Calculated properties

1. wurtzite InSb, -1.2% uniaxial strain along [0001]: DFT-LDA cell volume per atom 32.9 Å³ per atom [experiment: unstrained InSb (F-43m): volume = 34.12 Å³/atom (diffraction)]